DFT results

| Formula | Symmetry | Method | Result | experiment |
|---|---|---|---|---|
| Ir4RhOs4 | I4/mmm | DFT (PBE) | formation energy from the elements 0.02 eV atom⁻¹ | - |
| TaIrSi | Pnma | r2SCAN meta-GGA | volume 14.7 Å³/atom | volume 14.64 Å³/atom (diffraction) |
| GeReF8 | P4/mmm | r²SCAN+rVV10 | D_calc 5.83 g/cm3; cohesive energy Ec 4.25 eV atom⁻¹ | - |
| Cr8O21 | P1 | r²SCAN+U | magnetization M 0.00 μ_B/atom | - |